Computed values

Q: What does GGA-PBE give for a neutral Si antisite on the Sn site in SnSi3Ge4 (space group R3m) (32-atom supercell)?
A: The electronic DOS in a window of about ±0.4 eV centered on the Fermi energy is 0.060 states/eV per atom.

Experimentally, LaBO3 (Pnma) has a = 5.88, b = 5.13, c = 8.3 Å (diffraction, on the paper's own axes). Experimentally, LaBO3 (high-temperature monoclinic, P21/m) has a density of 5.06 g/cm³ (directly measured density).
Task: estimate the GGA-PBEsol result for aragonite-type lanthanum orthoborate.
Answer: a 5.804 Å, b 5.087 Å, lattice constant c 8.220 Å, mass per unit volume 5.411 g/cm3, average nearest-neighbour interatomic distance 1.586 Å and shortest interatomic distance 1.374 Å

Q: What does GGA-PBE give for the (11-20) facet of hexagonal cadmium monosulfide (film thickness 4.2 Å)?
A: The surface formation energy is 0.27 J m-2.

Task: estimate the GGA-PBEsol result for PtRuRe2Si2 (space group Pmn21).
Answer: electronic DOS in a window of about ±0.4 eV centered on the Fermi energy 0.554 states/eV per atom

Task: estimate the GGA-PBEsol result for the (11-20) facet of ZnMgO2 (space group P3m1) (film thickness 9.8 Å).
Answer: ionisation energy 5.76 eV

Q: What does vdW-DF-cx give for a neutral H interstitial in disodium disulfide (NaS) (space group P31m) (36-atom supercell) (remark: doubtful)?
A: The M_tot per cell is 0.087 μB and the largest local spin magnetic moment μ_spin is 0.023 μB.

Q: What does optB88-vdW give for the (0 0 1) facet of NbHfN2 (space group Pmmn) (film thickness 5.3 Å) (remark: doubtful: it includes the strain energy of another functional's geometry)?
A: The surface formation energy is 2.46 J m-2.

Task: estimate the optB86b-vdW result for a (010) film of NaO2 (about 8 Å thick, with N for the outermost O).
Answer: workfunction 4.25 eV

Task: estimate the GGA-PBEsol result for F substituting for O (site 1 of 3) in RuIr3O8 (space group Cmmm) (12.5% F).
Answer: electronic DOS in a window of about ±0.4 eV centered on the Fermi energy 0.470 states/eV per atom

Q: What does TPSS give for SnGeO4 (space group P21/c) (remark: doubtful: it includes the strain energy of another functional's geometry)?
A: The enthalpy of formation is -1.72 eV/atom.

Task: estimate the optB88-vdW result for a neutral missing W atom (site 2 of 2) in W3NbSe8 (space group P-6m2) (36-atom supercell).
Answer: electronic DOS in a window of about ±0.4 eV centered on the Fermi energy 0.473 states/eV per atom

Task: estimate the GGA-PBE result for the (1 1 0) facet of B2 rhodium aluminide (film thickness 12.7 Å).
Answer: average nearest-neighbour interatomic distance 2.560 Å, film thickness (nucleus to nucleus) 10.80 Å and shortest interatomic distance 2.508 Å

Q: What does r²SCAN give for In replacing Pd (next to 4 Li, 1 Mg, 3 Mn and 6 Pd) in Pd4MnMgLi2 (space group R-3m) (25% In substitution)?
A: The electronic DOS in a window of about ±0.4 eV centered on the Fermi energy is 0.375 states/eV per atom, the spin polarisation near the Fermi level is -13.28 %, the M_tot per cell is 4.276 μB and the largest local spin magnetic moment μ_spin is 3.993 μB.

Q: What does GGA-PBE give for a neutral In antisite on the Sb site in In2AsSb (space group P-4m2) (32-atom supercell)?
A: The average outward breathing displacement of the defect's nearest neighbours is -0.019 Å and the maximum atomic displacement in the host lattice is 0.108 Å.

Task: estimate the rSCAN result for Sn4Zr3HfS16 (space group P2/m) (remark: doubtful: it includes the strain energy of another functional's geometry).
Answer: enthalpy of formation -1.11 eV/atom

Q: What does HSE give for a (001) film of indium monochloride (InCl) (thickness ~9 Å, Ag replacing the outermost In atoms)?
A: The computed smallest valence-to-conduction band gap at the same k-point is 2.961 eV.